PBE+D3(BJ) run on selenium (Se) (C2, no. 5) finished: volume per atom = 24 Å^3/atom; vs observed: Se (P21/c): volume 29.81 Å³/atom (299 K, diffraction)
HSE06@PBE run on cubic antiperovskite lithium oxychloride finished: calculated max. energy gap near E_F = 6.494 eV, calculated HOMO-LUMO energy gap ΔE_HL = 6.494 eV
LDA run on ordered Ta₀.₅Nb₀.₅P (Imm2, no. 44), (100)-oriented surface, d_slab = 8.3 Å finished: workfunction = 4.9 eV
HSE06+D3(BJ) run on tin dioxide (SnO₂) (P3₁21, no. 152), (0001)-oriented surface, d_slab = 6.3 Å finished: CBM depth below vacuum = 6.1 eV; vs observed: SnO2 (P42/mnm): electron affinity 4.8 eV
r2SCAN run on TiSiGe (C2/m, no. 12), (100)-oriented surface, d_slab = 20.6 Å finished: workfunction = 4.2 eV
LDA run on NbW₂C₂N (P3m1, no. 156), P replacing N (P_N), on 1 of 4 sublattice sites finished: density of states within about 0.4 eV of the Fermi energy = 0.197 states/eV per atom
MACE-MPA-0 (machine-learned potential) run on intermetallic CoAgAl₂ (P4/mmm, no. 123), (110)-oriented surface, d_slab = 8.1 Å finished: surface formation energy = 1.3 J/m^2
PBE run on Nb2AlC MAX phase (P63/mmc), (10-10) surface, 10.8 Å film finished: surface formation energy = 2.8 J/m^2
PBE run on Ge3Si6C (Cm), neutral H interstitial, 30-atom cell, from the pure elements (remark: doubtful: it includes the strain energy of another functional's geometry) finished: E_f = 0.0 eV
LDA run on lead silicide Pb₃Si₅ (R3m, no. 160) (remark: doubtful: it includes the strain energy of another functional's geometry) finished: formation energy = 0.3 eV/atom
PBE run on IGZO (InGaZnO₄) (R3m, no. 160), Al replacing In (Al_In), on 1 of 4 sublattice sites finished: calculated max. energy gap near E_F = 1.407 eV, calculated HOMO-LUMO energy gap ΔE_HL = 1.407 eV; vs observed: undoped InGaZnO4 (R-3m): band gap 3.5 eV (single crystal)
r2SCAN run on nickel thallium sulfide Ni₂TlS₂ (I4/mmm, no. 139), (101)-oriented surface, d_slab = 7.1 Å finished: workfunction = 4.9 eV
PBE run on tantalum vanadium nitride TaVN₂ (Imm2, no. 44), (100)-oriented surface, d_slab = 5.7 Å finished: density of states within about 0.2 eV of the Fermi energy = 0.812 states/eV per atom
r2SCAN run on Sb2Te3, sheet finished: IP = 5.1 eV
r2SCAN run on LaCuGa3 (I4mm) finished: a = 4.279 Å, c-axis lattice parameter = 10.41 Å; vs observed: a = 4.284, c = 10.448 Å (293 K, diffraction)
LDA+U run on pseudobrookite-type magnesium dititanate, (001)-oriented surface, d_slab = 5.0 Å (remark: doubtful: it includes the strain energy of another functional's geometry) finished: surface formation energy = 1.8 J/m^2
PBEsol run on ilmenite-type lithium tantalate, (0001)-oriented surface, d_slab = 14.5 Å (remark: doubtful: it includes the strain energy of another functional's geometry) finished: surface formation energy = 0.4 J/m^2
PBEsol run on NbSiC2 (P63mc) finished: a = 3.202 Å, c-axis lattice parameter = 10.95 Å
PBE run on hcp Al (P63/mmc), (10-10) surface, 9.8 Å film finished: calculated band gap = 0.0 eV; vs observed: bulk Al (Fm-3m): band gap 0 eV (a metal, no gap)
r2SCAN+D3(BJ) run on tantalum tungsten molybdenum sulfide TaW₂MoS₈ (Pmm2, no. 25), As replacing S (As_S) (next to 2 Ta and 1 W), on 1 of 16 sublattice sites finished: a = 3.210 Å, cell length b = 12.36 Å, c-axis lattice parameter = 5.563 Å, avg. dopant–NN distance (3 neighbors) = 2.575 Å, ΔV/V (per-atom volumes) = 0.773 %
TPSS run on In3AlB2N6 (P31m) (remark: doubtful: the cell and its end members may not have kept one structure) finished: enthalpy of mixing ΔH_mix from the P3m1 end members InAlN₂ and InBN₂ = -3.737 meV per atom
PBE run on Ga2Al3As3Sb2 (P1), neutral Al-on-Sb antisite (next to 4 Ga), 30-atom cell (remark: doubtful) finished: total spin magnetic moment of the cell = 0.218 μB, maximum local spin moment = 0.018 μB
AM05 run on molybdenum phosphide (MoP) (P3m1, no. 156), neutral vacant P site (Va_P), +1.2% biaxial strain in the (0001) plane, 36-atom supercell finished: density of states within about 0.4 eV of the Fermi energy = 0.529 states/eV per atom
PBEsol run on niobium telluride Nb₅Te₄ (I4/m, no. 87), (001)-oriented surface, d_slab = 3.6 Å finished: mean nearest-neighbour distance = 2.699 Å, z_max − z_min of the slab's atomic positions = 2.979 Å, minimum nearest-neighbour distance = 2.658 Å